Calculated properties

formula; space group; system; functional; remark; result; experimental value
TiNbSiGe; Pmm2; -; DFT-PBEsol; -; average volume per atom 15.4 Å³/atom; -
LiNaS2; P63/mmc; under biaxial strain of +3% in the (0001) plane; DFT-PBEsol; -; "orientationally averaged effective hole mass (harmonic average) 0.761 m₀; energy relative to the unstrained structure 7.360 meV per atom; average in-plane stress (tensile positive) 2.052 GPa"; -
wurtzite GaP; -; -; SevenNet-0 (machine-learned potential); -; average volume per atom 20.9 Å³/atom; GaP (F-43m): volume 20.24 Å³/atom (diffraction)
Hg2Mn2S3Se; R3m; -; DFT-PBE; not the ground state; largest on-site spin moment 4.133 μB; -
HfTi2Ni3Sn3; Imm2; +0.8% uniaxial strain along [001]; SevenNet-0+D3(BJ) (machine-learned potential); -; "energy relative to the unstrained structure 0.521 meV per atom; axial stress under uniaxial loading (tensile positive) 1.184 GPa"; -
half-Heusler BiFeNb; -; -; DFT-PBEsol; -; "orientationally averaged effective hole mass (harmonic average) 0.947 m₀; Voigt–Reuss–Hill shear modulus 62.12 GPa; modulus of elasticity (Hill average) 165.4 GPa; elastic stiffness constant C11 300.7 GPa; elastic stiffness constant C12 95.44 GPa"; -
Pt2Co3; C2/m; -; DFT-PBEsol; -; "crystal density 15.13 g/cm3; mean NN distance 2.526 Å; unit-cell edge length a 8.201 Å; b-axis length 3.680 Å; c 5.775 Å; lattice angle β of the conventional cell 134.4 °"; -
cryolite-type ScNa3Cl6; -; -; DFT-PBE; without LO-TO splitting; highest-frequency Γ mode without LO–TO splitting 304 cm-1; -
Co2FeCrN4; Cm; -; MACE-MPA-0 (machine-learned potential); -; lowest optical-branch frequency at the BZ center (negative for an imaginary mode) 53.99 cm-1; -
PtO2; -; isolated sheet, biaxial in-plane strain ε = +1.6%; PW91; -; calculated E_gap 1.49 eV; -
PbNi3Cs2F12; R-3m; -; PBE+U; -; enthalpy of formation -2.52 eV per atom; -
Bi2Se; P-3m1; +0.5% biaxial strain in the (0001) plane; rVV10; -; "density of states within about 0.4 eV of the Fermi energy 0.572 states/eV per atom; energy relative to the unstrained structure 0.392 meV per atom; average in-plane stress (tensile positive) 0.297 GPa"; -
Au3Sn2Cu2Al2; P3m1; -; SevenNet-0 (machine-learned potential); -; average volume per atom 18.8 Å³/atom; -
MoTiS2Te2; P3m1; -; DFT (LDA); -; density of states within about 0.2 eV of the Fermi energy 0.456 states/eV per atom; -
Cu2SbBr; P3m1; -; PET-OMAD-S (machine-learned potential); doubtful: it includes the strain energy of another functional's geometry; enthalpy of formation 0.00 eV per atom; -
Sr2HfTiO6; Fm-3m; -2.4% uniaxial strain along [001]; DFT-PBE; -; "crystal density 6.317 g/cm3; mean NN distance 2.139 Å; minimum distance from Ti to its nearest neighbors 1.914 Å; d_max from Ti to its first coordination shell 1.986 Å; average transverse strain 0.538 %"; -
B12PbSn; P4/mmm; under 12 GPa; GLLB-SC; doubtful; me* 0.27 m₀; -
Sb4S3Se3; Pm; uniaxial strain ∥ [010]: +1%, transverse dimensions constant; r2SCAN+D3(BJ); -; orientationally averaged effective hole mass (harmonic average) 0.894 m₀; -
GaAlN2; P3m1; -; GW (G0W0 from PBE); -; calculated E_gap 3.84 eV; -
CoNiSi2; Pmn21; -; DFT-PBEsol; -; average volume per atom 11.6 Å³/atom; -
fluorite-type PtSn2; Fm-3m; -; DFT-r2SCAN; -; enthalpy of formation -0.44 eV per atom; -
Ta2WMoSe8; Imm2; -; DFT-r2SCAN; -; density of states within about 0.4 eV of the Fermi energy 0.361 states/eV per atom; -
ZrHfO4; P-4m2; [110] axis strained uniaxially by -1.6%; DFT-PBEsol; -; average volume per atom 10.8 Å³/atom; -
epsilon-FeSi; P213; -; DFT (LDA); -; enthalpy of formation -0.71 eV per atom; formation enthalpy -78.8 kJ/mol (298.15 K)